CdMnTe2 [R3m], -0.75% uniaxial strain along [11-20] | SevenNet-0+D3(BJ) (machine-learned potential) (remark: not the ground state) | energy relative to the unstrained cell: 0.060 meV/atom | uniaxial stress, positive in tension: -0.111 GPa
Ag₂CuSn [Pmn2₁, #31], +0.8% (100) biaxial strain | DFT-PBEsol | lattice constant a: 4.561 Å | lattice constant b: 5.016 Å | lattice constant c: 5.905 Å | density: 9.785 g/cm³ | mean distance to the nearest neighbour: 2.809 Å | shortest distance from Cu to its first shell of neighbours: 2.805 Å
Sr₂ZrO₄ [Pbam, #55], -0.5% (010) biaxial strain | MACE-MPA-0+D3(BJ) (machine-learned potential) | volume: 15 Å³/atom
Sn₂ScTaO₆ [Fm3̄m, #225] | DFT-PBEsol | hole mass (harmonic mean over directions): 0.370 m_e
PbGeC₂ [P4̄m2, #115] | optB88-vdW | energy of formation: 1.0 eV/atom
SrTiO3 [P4mm] | r²SCAN+rVV10+SOC | volume: 12 Å³/atom; vs expt.: SrTiO3 (Pm-3m): volume = 11.91 Å³/atom (diffraction)
GeSiO₄ [P321, #150], +2% biaxial strain parallel to (0001), zero out-of-plane strain | PBE+D3 | calculated band gap: 3.9 eV
CsAlSiO₄ [Pnc2, #30] | RPBE (remark: doubtful: it includes the strain energy of another functional's geometry) | energy relative to the Pna21 order: 90.29 meV/atom
BaCdBiF [P4/nmm, #129] | DFT-PBEsol | volume: 26 Å³/atom
Sr3As4 [Fdd2] | DFT-PBEsol | energy of formation: -1.0 eV/atom
Mg₂TiSiO₆ [R3, #146], -1.2% [0001] uniaxial strain | MACE-MPA-0 (machine-learned potential) | energy relative to the unstrained cell: 1.150 meV/atom | uniaxial stress, positive in tension: -3.152 GPa
Ca₄CSI₂ [C2/m, #12] | MACE-MPA-0 (machine-learned potential) | energy of formation: -1.2 eV/atom
TiMoN₂ [P6̄m2, #187] | optB88-vdW | density of states within about 0.2 eV of the Fermi level: 0.601 states/eV per atom | mean Fermi velocity: 2.447 10⁵ m/s
PrFe₄Sb₂ [P4₂/mnm, #136] | DFT-PBE | energy of formation: -0.2 eV/atom
TaMoC₂ [P4/mmm, #123], +1% [110] uniaxial strain | PET-MAD-S 1.6 (machine-learned potential) | volume: 11 Å³/atom
Li₂CdSiO₄ [C222₁, #20], +1.5% [001] uniaxial strain | DFT-PBE | mean electron mass: 0.48 m_e
vacancy-ordered double perovskite Rb₂TeCl₆ [Fm3̄m, #225], -1.2% (001) biaxial strain | GLLB-SC | calculated smallest direct gap: 4.286 eV
Er2CuAl3 [R-3m] | DFT (LDA) | volume: 18 Å³/atom
BaZrGe₂ [Pmn2₁, #31], +1% [010] uniaxial strain | DFT (LDA) | volume: 23 Å³/atom
Ge₂Bi₂S₂Te₃ [Cm, #8] | DFT-r2SCAN | volume: 32 Å³/atom
PtPd₃SiGe₃ [Pm, #6] | DFT-PBE | volume: 16 Å³/atom
SiGe [Ama2, #40], shear strain of +1.5% between the [001] and [010] directions | Tersoff (force field) (remark: without LO-TO splitting) | top optical phonon: 498 cm-1; vs expt.: Si0.5Ge0.5 (diamond-type random alloy, Fd-3m): highest zone-centre phonon = 490 cm⁻¹ (film, 300 K, Raman scattering)
PdSeS [P2₁/c, #14], +1% (001) biaxial strain | rev-vdW-DF2 | lattice constant a: 5.813 Å | lattice constant b: 7.470 Å | lattice constant c: 5.661 Å | density: 5.877 g/cm³ | mean distance to the nearest neighbour: 2.305 Å | shortest distance from Pd to its first shell of neighbours: 2.377 Å
BiSbS₃, 2D slab, strained +0.8% along both in-plane axes | DFT-PBE | energy relative to the unstrained cell: 0.958 meV/atom | mean in-plane stress, positive in tension: 0.747 N/m
B4N3As [P-6m2], on the lattice of B4N3P | DFT (LDA) | mean electron mass: 0.10 m_e
Ga₃Sb₂P₅ [R3m, #160] | HSE03 | calculated smallest direct gap: 0.708 eV
LaGd₃O₆ [Pm, #6] | DFT-PBE (remark: doubtful) | hole mass (harmonic mean over directions): 1.235 m_e
VCoP₂S₆ [C2, #5] | rVV10 | mean distance from the Co site to its 6 nearest neighbours: 2.513 Å
KLiSnN2 [P-4m2], -0.5% biaxial strain in the (100) plane | HSE06@PBE | calculated band gap: 1.6 eV
MgZnO₂ [P4̄m2, #115], +0.75% (001) biaxial strain | DFT-r2SCAN (remark: without LO-TO splitting) | top optical phonon: 541 cm-1
PdPtSbSn [P3m1, #156] | PET-OMAD-S (machine-learned potential) (remark: without LO-TO splitting) | top optical phonon: 204 cm-1
MgScGaC₂ [P4̄m2, #115] | GW (G₀W₀@PBE) | calculated smallest direct gap: 0.895 eV